rock-salt LaAs, ε_biax = -1% in the (110) plane / DFT (PBE) / cell volume per atom 29.3 Å3/atom; vs experimental value: unstrained LaAs (Fm-3m): volume = 28.72 Å³/atom (diffraction)
Ga₂SeS, isolated sheet, ε_biax = +4% in plane / HSE06@PBE / calculated band gap Eg 1.96 eV